formula; space group; system; theory; remark; result; observed
(001) YAgSe₂ surface; P4̄2₁m, No. 113; 12.8 Å slab; TASK; -; VBM depth below vacuum 5.4 eV; -
TaRu3Al2; P4/mmm; Hf substituting for Ta, 1 in 4; MS-PBEl; -; mean density of states in a window of roughly ±0.4 eV centred on E_F 0.435 states/eV per atom; -
(112̄0) Pt₃Cu₄Al surface; R3m, No. 160; 6.8 Å slab; r²SCAN+D3(BJ); -; mean density of states in a window of roughly ±0.2 eV centred on E_F 0.623 states/eV per atom; -
CoNi₄; I4/m, No. 87; -; PBEsol; -; "mean density of states in a window of roughly ±0.2 eV centred on E_F 1.313 states/eV per atom; spin polarisation of the electronic states near the Fermi level -73.82 %; largest local magnetic moment (spin contribution) 1.746 μ_B"; -
ordered In₀.₅Ga₁.₅NAs; R3m, No. 160; N-site P (next to 3 Ga and 1 In), 1 of 8 replaced; r²SCAN+rVV10; -; calculated E_LUMO − E_HOMO 0.000 eV; -
Nb2CN; Cmc21; B substituting for N, 1 in 8; r²SCAN; -; mean density of states in a window of roughly ±0.4 eV centred on E_F 0.578 states/eV per atom; -
Ca2Hg2Zn3S7; Cm; -; PBEsol; -; cell volume per atom 24 Å3/atom; -
(001) Mg₂ZnO₃ surface; P4/nmm, No. 129; 12.7 Å slab; HSE12s; doubtful: it includes the strain energy of another functional's geometry; surface energy γ 0.7 J/m²; -
TlCl; Fm3̄m, No. 225; -; r²SCAN; -; cell volume per atom 33 Å3/atom; TlCl (Pm-3m): volume = 29.68 Å³/atom (diffraction)
ordered In₀.₂Ga₀.₈P₀.₄Sb₀.₆; R3m, No. 160; neutral Ga monovacancy (site 1 of 4), cell size N_atoms = 30; BLYP; -; mean density of states in a window of roughly ±0.4 eV centred on E_F 0.261 states/eV per atom; -
ordered HfSSe₀.₅Te₀.₅; P1, No. 1; S-site N (site 2 of 4), 1 of 8 replaced; SOGGA11; doubtful: it includes the strain energy of another functional's geometry; substitution energy E_sub 1.9 eV; -
In₅Al₂PAs₆; Imm2, No. 44; -; r²SCAN; -; "a-axis length 4.208 Å; lattice parameter b 4.208 Å; unit-cell edge length c 41.71 Å"; -
(101̄0) Sc₆FeSe₂ surface; P6̄2m, No. 189; 19.0 Å slab; vdW-DF3-opt2; doubtful: it includes the strain energy of another functional's geometry; surface energy γ 0.9 J/m²; -
WNi₂; Immm, No. 71; neutral W monovacancy, 27-atom simulation cell, Ni-rich chemical potentials; GAM; doubtful: it includes the strain energy of another functional's geometry; E_form 2.9 eV; -
ordered LaTa₀.₅Nb₀.₅O₄; P2, No. 3; -; r²SCAN; -; "a-axis length 5.311 Å; lattice parameter b 5.710 Å; unit-cell edge length c 5.487 Å"; -
Sc₂Al₃Ge₂; C2/m, No. 12; -; r²SCAN; -; "mean density of states in a window of roughly ±0.4 eV centred on E_F 0.294 states/eV per atom; isotropic shear modulus μ (Hill approximation) 65.88 GPa; VRH Young's modulus 160.1 GPa; Poisson's ratio (Hill) 0.215; aggregate compressional wave velocity V_P 6.529 km s⁻¹; isotropic aggregate V_S 3.934 km s⁻¹"; -